First-principles data

[DD-r²SCANH] beta-AlLi₅O₄: calculated band gap Eg = 9.0 eV
[DFT-HSE06] HoO₄Pa (I4₁/amd) (remark: 4f levels left out): calculated band gap Eg = 4.5 eV
[DFT-HSE06] FeNi₂O₆Sb (R3): calculated band gap Eg = 3.5 eV
[DFT-r2SCAN] Al₃MgZr₁₂ (Im-3m): calculated band gap Eg = 0.0 eV
[DFT-HSE06] weberite-type La₃O₇Ta (Cmcm): calculated band gap Eg = 5.0 eV [measured: band gap 4.6 eV (orthorhombic weberite)]
[HSE06+D3] CuLiNaRbTe₂ (P-4m2): calculated band gap Eg = 2.2 eV
[DFT-r2SCAN] NbO₁₆Tl₂V₅ (P2₁/m): calculated band gap Eg = 2.1 eV
[DFT-HSE06] Bi₈Ca₁₂NbS₁₆Sc₁₁ (P-3m1): calculated band gap Eg = 0.0 eV
[DFT-HSE06] (H3O)8HgSn3Cl24·32H2O (P-1): calculated band gap Eg = 1.4 eV
[PBE0] BaGeN₂O₃Y₂ (Fmmm): calculated band gap Eg = 4.1 eV
[DFT-HSE06] Bi₂O₆W (C2/m): calculated band gap Eg = 3.1 eV
[DFT-HSE06] ordered Ge₀.₂₅Si₀.₇₅ (R-3m): calculated band gap Eg = 0.9 eV
[DFT-HSE06] Ge₃HfO₈ (P2/c): calculated band gap Eg = 4.8 eV
[DFT-HSE06] BGaMgO₄ (Imma): calculated band gap Eg = 5.2 eV
[DFT-HSE06] CuAl5Te8 (C2): calculated band gap Eg = 1.6 eV
[DFT-r2SCAN] AlGaNi₃Zn (Amm2): calculated band gap Eg = 0.0 eV
[DFT-HSE06] CaHf2SiO7 (Cmcm): calculated band gap Eg = 6.0 eV
[DFT-HSE06] Br₄Ge₂Se₄Si (P222₁): calculated band gap Eg = 2.8 eV
[r²SCAN+rVV10] CaN₂Sn (R-3m): calculated band gap Eg = 2.2 eV [measured: band gap 2.3 eV (UV-vis diffuse reflectance)]
[DFT-HSE06] CaBiNiSbO6 (Pc): calculated band gap Eg = 4.0 eV
[DFT-HSE06] HgIn₂P₄Sn (P-42m): calculated band gap Eg = 0.7 eV
[DFT-HSE06] CoLi₂N (P4/mmm): calculated band gap Eg = 1.4 eV
[DFT-r2SCAN] BaGa₃LaO₇ (Cmm2): calculated band gap Eg = 4.0 eV
[DFT-HSE06] B₂₅C₆N₂₅ (P1): calculated band gap Eg = 2.7 eV